Computed values

Task: estimate the PET-OMAD-S+D3(BJ) (machine-learned potential) result for C6H10ClNPbS2 [P-1] (remark: without LO-TO splitting).
Answer: highest Γ-point phonon frequency 3018 cm-1

Q: What does r²SCAN give for Ag2CdSiS3Te [P1]?
A: The calculated band gap is 1.5 eV.

Q: What does GFN1-xTB (tight binding) give for monoclinic C2 N5 Ti6 Zr1 [Cm]?
A: The V/N is 10 Å^3/atom.

Task: estimate the HSE12 result for tetragonal Cu1 Sb3 Ta2 [P-4m2].
Answer: bulk modulus K 142 GPa

Q: What does HSE12s give for rhombohedral Ag2 I6 Te1 [R-3]?
A: The calculated Eg^dir is 2.347 eV.

Q: What does LDA+SOC give for rhombohedral Al5 W1 [R32] (+1% (10-10) biaxial strain)?
A: The V/N is 15 Å^3/atom.

Q: What does mBJ give for monoclinic Ag1 Hg1 In1 Te3 [Cc]?
A: The calculated band gap is 0.5 eV.

As measured, NaH6PO6 (P212121) at ambient pressure has a volume of 9.77 Å³/atom (diffraction).
Task: estimate the SevenNet-0 (machine-learned potential) result for NaH6PO6 [P212121] (at 5 GPa).
Answer: V/N 9 Å^3/atom

Q: What does MACE-MPA-0 (machine-learned potential) give for cubic Ag1 Au1 Co1 In1 [F-43m] (remark: not the ground state)?
A: The lowest Γ-point phonon frequency excluding acoustic modes (imaginary reported as negative) is 86.46 cm-1.

Task: estimate the r²SCAN result for orthorhombic C2 Cu1 N3 [Pnma] (remark: doubtful).
Answer: harmonic average of the effective mass of holes over crystal directions 2.504 m₀

Q: What does MACE-MPA-0 (machine-learned potential) give for orthorhombic Mg3 S1 Se1 Te1 [Imm2]?
A: The V/N is 28 Å^3/atom.

Q: What does r²SCAN give for rhombohedral Ag1 As2 Cs5 [R-3m]?
A: The calculated Eg^dir is 1.608 eV.

Task: estimate the GGA-PBEsol result for rhombohedral Ru2 W3 [R-3m] (remark: without LO-TO splitting).
Answer: highest Γ-point phonon frequency 238 cm-1

Task: estimate the DD-r2SCANH result for monoclinic Mg2 Pb1 Se4 Zn1 [Pm].
Answer: threshold energy for strong absorption (10 per micrometer) 3.104 eV, optical reflectance for 589 nm light 20.33 %, n at 589 nm 2.642, k at 589 nm 0.000, n at 193 nm 2.108 and k at 193 nm 1.762

Task: estimate the SevenNet-0 (machine-learned potential) result for Cr3BP [Cmcm] (remark: doubtful: it relaxed to a cell whose proportions differ from the given one's by over 8%).
Answer: polycrystalline shear modulus in the Voigt-Reuss-Hill approximation 57.21 GPa, Hill Young's modulus EH 157.2 GPa, ν_VRH 0.374, polycrystalline longitudinal sound velocity 6.681 km s⁻¹, transverse sound velocity vt of the polycrystalline aggregate 2.997 km s⁻¹ and θD from the mean sound velocity 462.4 K

Q: What does HSE give for Ba3SrGe2O8 [Amm2]?
A: The V/N is 14 Å^3/atom.

Task: estimate the optB88-vdW result for triclinic Ag3 Au1 Cd2 O8 [P-1] (remark: doubtful: it includes the strain energy of another functional's geometry).
Answer: heat of formation -0.7 eV/atom

Task: estimate the HSE result for rhombohedral Na1 S2 Tb1 [R-3m].
Answer: max. atomic spin moment ms 5.899 μ_B

Q: What does LAK give for monoclinic Fe2 S2 Se1 Te1 [Pm] (at 12 GPa)?
A: The near-Fermi-level density of states (DOS, window half-width ≈ 0.2 eV) is 0.064 states/eV per atom.

Q: What does TPSS give for monoclinic As1 Nb3 P3 Ta1 [Cm] (-4.5% (001) biaxial strain)?
A: The calculated band gap is 0.0 eV.

As measured, NbB2 (P6/mmm) has a formation enthalpy of -219 kJ/mol, or -0.7566 eV/atom (298 K, calorimetry).
Q: What does r²SCAN give for AlB2-type NbB2?
A: The heat of formation is -0.8 eV/atom.

Task: estimate the r2SCAN+rVV10 result for monoclinic Hf1 S5 Se1 Sn2 [Cm].
Answer: electron effective mass m* 0.91 m₀

Q: What does r²SCAN give for monoclinic Al1 Ga2 P3 [Cm] (Cm site ordering, fraction of unlike pairs = 50%)?
A: The volumetric mass density is 3.531 g/cm^3, the average nearest-neighbour interatomic distance is 2.360 angstrom, the a-axis lattice constant is 14.32 angstrom, the b lattice parameter is 3.849 angstrom, the c-axis lattice parameter is 9.198 angstrom and the ∠(a, c) of the conventional cell is 105.9 degrees.

Q: What does r²SCAN give for CrCoPt6 [P4mm]?
A: The a-axis lattice constant is 3.886 angstrom, the volumetric mass density is 18.14 g/cm^3, the average nearest-neighbour interatomic distance is 2.736 angstrom, the shortest center-to-vertex distance in the Cr coordination polyhedron is 2.748 angstrom and the d_max from Cr to its first coordination shell is 2.762 angstrom.